double perovskite Sr₂YbNbO₆ was studied in PBEsol, where its net spin moment equals 0.10 μB per atom.
Fe7C3 (space group Pnma) was studied in vdW-DF-cx, where its net spin moment equals 1.15 μB per atom.
Within vdW-DF-cx, spinel tricobalt tetrasulfide is found to have a net spin moment of 0.00 μB per atom.
Within PBE+D3, spinel iron orthogermanate (remark: D3 may have made this false; in its own antiferromagnetic order) is found to have a net spin moment of 0.00 μB per atom.
hexagonal Sc₅Sn₃ intermetallic (space group P6₃/mcm) was studied in revPBE, where its net spin moment equals 0.00 μB per atom.
columbite manganese niobate was studied in revPBE (remark: in its own antiferromagnetic order), where its net spin moment equals 0.00 μB per atom.
Within revTPSS, tetragonal Na₂Ti₂Sb₂O (space group I4/mmm) is found to have a net spin moment of 0.06 μB per atom.
inverse spinel copper ferrite (space group Imma) was studied in r2SCAN+U, where its net spin moment equals 0.00 μB per atom. When CuFe2O4 (spinel, Fd-3m) is measured, the saturation moment per atom is 0.186 μB (from saturation magnetisation).
Within LDA, C14 ScMn₂ (space group P6₃/mmc) is found to have a net spin moment of 0.00 μB per atom.
Within LAK, tetragonal cesium superoxide (space group I4/mmm) is found to have a net spin moment of 0.33 μB per atom.
Within vdW-DF-cx, perovskite europium titanate (space group Pm3̄m) (remark: in its own antiferromagnetic order) is found to have a net spin moment of 0.00 μB per atom. Experiment gives EuTiO3 (I4/mcm) a saturation moment per atom of 1.386 μB (powder, in a saturating field, 1.3 K, saturation magnetisation above 1.4 T).
Within revPBE, RuO2 (space group Pa-3) is found to have a net spin moment of 0.00 μB per atom.
hexagonal gadolinium silver germanide GdAgGe (space group P6̄2m) was studied in RPBE (remark: in its own antiferromagnetic order), where its net spin moment equals 0.00 μB per atom.
Within optB86b-vdW, Cr3Si (space group Pm-3n) is found to have a net spin moment of 0.00 μB per atom.
monoclinic FeTe₂O₅Br (space group P2₁/c) was studied in r2SCAN0, where its net spin moment equals 0.00 μB per atom.
Within PBE0, gamma′-Ni3Al (space group Pm-3m) is found to have a net spin moment of 0.31 μB per atom. Experiment gives Ni3Al (Pm-3m) a saturation moment per atom of 0.0575 μB (L12).
cubic HoIr intermetallic (space group Pm3̄m) was studied in PBEsol (remark: 4f moments left out), where its net spin moment equals 0.00 μB per atom.
cubic Ni₂VGa intermetallic (space group Fm3̄m) was studied in LAK, where its net spin moment equals 0.00 μB per atom.
Within rev-vdW-DF2, GdN (space group Fm-3m) is found to have a net spin moment of 3.50 μB per atom. As measured, it has a saturation moment per atom of 3.3 μB (0 K).
A15 Ti₃Ir (space group Pm3̄n) was studied in vdW-DF-cx, where its net spin moment equals 0.00 μB per atom.
MnPd (space group Pm-3m) was studied in LAK (remark: in its own antiferromagnetic order), where its net spin moment equals 0.00 μB per atom.
full-Heusler Co₂MnSi was studied in r2SCANh, where its net spin moment equals 1.25 μB per atom. In the lab, it shows a saturation moment per atom of 1.24 μB (bulk).
Within vdW-DF-cx, L12-ordered Fe₃Pt is found to have a net spin moment of 2.08 μB per atom. Experiment gives it a saturation moment per atom of 2.24 μB (Cu3Au type, 0 K, ordered state).
TaMn₂ Laves phase was studied in vdW-DF2 (remark: in its own antiferromagnetic order), where its net spin moment equals 0.00 μB per atom.
mullite-type BiMn₂O₅ was studied in BLYP (remark: in its own antiferromagnetic order), where its net spin moment equals 0.00 μB per atom.
Within revPBE+D3, C14 YOs₂ (space group P6₃/mmc) is found to have a net spin moment of 0.00 μB per atom.
hexagonal Sc₅Ga₃ intermetallic (space group P6₃/mcm) was studied in LAK, where its net spin moment equals 0.00 μB per atom.
Cu3CdTi4O12 (space group Im-3) was studied in revPBE (remark: in its own antiferromagnetic order), where its net spin moment equals 0.00 μB per atom.
L12 HfRh₃ was studied in optB86b-vdW, where its net spin moment equals 0.00 μB per atom.
Within BEEF-vdW, orthorhombic rubidium tetrachlorocuprate (space group Cmce) is found to have a net spin moment of 0.14 μB per atom.
hcp Dy (space group P63/mmc) was studied in rVV10 (remark: 4f moments left out), where its net spin moment equals 0.00 μB per atom. Measurements on it find a saturation moment per atom of 10.33 μB.
Within HSE06, V5Ge3 (space group I4/mcm) (remark: in its own antiferromagnetic order) is found to have a net spin moment of 0.00 μB per atom.